Simulation summary

Q: What does Stillinger-Weber (force field) give for zinc(II) selenide?
A: The mean atomic volume is 22.8 Å³ per atom.
Experimentally, it has a volume of 22.55 Å³/atom (diffraction).

Task: estimate the BLYP result for tetragonal ordered Hf$_{0.5}$Ti$_{0.5}$Ge$_{0.5}$Si$_{0.5}$O$_{4}$ (space group I$\bar{4}$m2, no. 119).
Answer: mean atomic volume 11.7 Å³ per atom

Q: What does MACE-MPA-0 (machine-learned potential) give for tetragonal Ba$_{2}$HfO$_{4}$ (space group I4/mmm, no. 139) (external pressure of 12 GPa)?
A: The mean atomic volume is 15.7 Å³ per atom.

Task: estimate the rigid-ion Morse (force field) result for tetragonal Ba$_{2}$TiSnO$_{6}$ (space group P4/mmm, no. 123) (external pressure of 2.5 GPa).
Answer: mean atomic volume 13.2 Å³ per atom

Q: What does PET-OMAD-S (machine-learned potential) give for β-magnesium hydride (space group Pa$\bar{3}$, no. 205)?
A: The mean atomic volume is 9.1 Å³ per atom.
Experimentally, MgH2 (P42/mnm) has a volume of 10.27 Å³/atom (diffraction).

Q: What does DFT (PBEsol) give for Ag2BrI (space group R3m)?
A: The mean atomic volume is 31.5 Å³ per atom.

Task: estimate the DFT (PBE) result for tetragonal NaLaHf$_{2}$O$_{6}$ (space group I$\bar{4}$2m, no. 121).
Answer: mean atomic volume 13.5 Å³ per atom

Task: estimate the GFN1-xTB (tight binding) result for white tin (tin) ((001) plane strained biaxially by -2%).
Answer: mean atomic volume 21.4 Å³ per atom
Experiment gives unstrained Sn (I41/amd) a volume of 27.06 Å³/atom (298 K, diffraction).

Task: estimate the DFT-LDA result for monoclinic Ag$_{3}$Cu$_{3}$Sn$_{2}$ (space group Pm, no. 6) (+1.5% uniaxial strain parallel to [010]).
Answer: mean atomic volume 15.6 Å³ per atom

Task: estimate the DFT (PBEsol) result for cubic LiIn$_{3}$ (space group Pm$\bar{3}$m, no. 221).
Answer: mean atomic volume 22.6 Å³ per atom

Task: estimate the MACE-MPA-0 (machine-learned potential) result for rhombohedral ZrSi$_{4}$Ge$_{5}$ (space group R3m, no. 160).
Answer: mean atomic volume 22.8 Å³ per atom

Q: What does optB86b-vdW give for hexagonal ReAsF (space group P$\bar{6}$m2, no. 187) (external pressure of 1.5 GPa)?
A: The mean atomic volume is 14.6 Å³ per atom.

Q: What does DFT (PBEsol) give for Sc3B2N5 (space group I4/mmm)?
A: The mean atomic volume is 9.9 Å³ per atom.

Task: estimate the GFN1-xTB (tight binding) result for InGa5P3As3 (space group P3m1) (at 4.5 GPa).
Answer: mean atomic volume 22.1 Å³ per atom

Q: What does PET-OMAD-S (machine-learned potential) give for LiCaAlF6 (space group P-31c) (+1% biaxial strain in the (0001) plane)?
A: The mean atomic volume is 11.7 Å³ per atom.
In the lab, unstrained LiCaAlF6 (P-31c) shows a volume of 11.63 Å³/atom (diffraction).

Task: estimate the DFT (PBE) result for LaPTe3 (space group P21/m).
Answer: mean atomic volume 30.1 Å³ per atom

Q: What does MACE-MPA-0 (machine-learned potential) give for D023 zirconium trialuminide?
A: The mean atomic volume is 17.2 Å³ per atom.
Experimentally, it has a volume of 17.28 Å³/atom (diffraction).

Task: estimate the r2SCAN meta-GGA result for rock-salt scandium monosulfide ((110) plane strained biaxially by -1.5%).
Answer: mean atomic volume 17.4 Å³ per atom
Experiment gives unstrained ScS (Fm-3m) a volume of 17.23 Å³/atom (diffraction).

Task: estimate the DFT (PBE) result for HfZr3S8 (space group I-42m).
Answer: mean atomic volume 21.0 Å³ per atom

Q: What does PET-MAD-S 1.6 (machine-learned potential) give for trigonal B$_{3}$NPAs (space group P3m1, no. 156)?
A: The mean atomic volume is 10.5 Å³ per atom.

Task: estimate the DFT (PBE) result for Lu2Rh2NiGe5 (space group Ibam).
Answer: mean atomic volume 17.3 Å³ per atom

Task: estimate the rigid-ion Morse (force field) result for orthorhombic strontium zirconium oxide (space group Pnma, no. 62) (-1.5% uniaxial strain parallel to [010]).
Answer: mean atomic volume 13.9 Å³ per atom
When unstrained SrZrO3 (Pnma) is measured, the volume is 13.79 Å³/atom (diffraction).

Q: What does rev-vdW-DF2 give for hexagonal AlBNP (space group P$\bar{6}$m2, no. 187)?
A: The mean atomic volume is 14.9 Å³ per atom.

Task: estimate the DFT-LDA result for wurtzite gallium(III) phosphide (space group P6$_{3}$mc, no. 186).
Answer: mean atomic volume 19.7 Å³ per atom
As measured, GaP (F-43m) has a volume of 20.24 Å³/atom (diffraction).

Task: estimate the r2SCAN meta-GGA result for CsCl-type MgPd (space group Pm$\bar{3}$m, no. 221).
Answer: mean atomic volume 15.7 Å³ per atom
In experiments on MgPd (Pm-3m), the volume is 15.19 Å³/atom (diffraction).

Task: estimate the DFT (PBEsol) result for tetragonal W$_{2}$MoPd$_{3}$Si$_{3}$ (space group I4mm, no. 107).
Answer: mean atomic volume 14.2 Å³ per atom

Task: estimate the MACE-MPA-0 (machine-learned potential) result for NaMg14V (space group P-6m2) (+1.6% biaxial strain in the (0001) plane).
Answer: mean atomic volume 23.4 Å³ per atom

Task: estimate the DFT (PBE) result for rhombohedral CaSnS$_{2}$ (space group R$\bar{3}$m, no. 166).
Answer: mean atomic volume 24.5 Å³ per atom

Task: estimate the DFT (PBEsol) result for Cd4SeSTe2 (space group Pm) (-1.2% biaxial strain in the (001) plane).
Answer: mean atomic volume 29.9 Å³ per atom

Q: What does DFT (PBE) give for tetragonal PtCoAl$_{4}$ (space group I422, no. 97)?
A: The mean atomic volume is 15.3 Å³ per atom.

Task: estimate the revPBE result for CsCl-type MgAu.
Answer: mean atomic volume 18.5 Å³ per atom
As measured, it has a volume of 17.48 Å³/atom (diffraction).

Q: What does PET-OMAD-S (machine-learned potential) give for rhombohedral ordered Mg$_{0.5}$Cd$_{0.5}$S (space group R$\bar{3}$m, no. 166)?
A: The mean atomic volume is 18.6 Å³ per atom.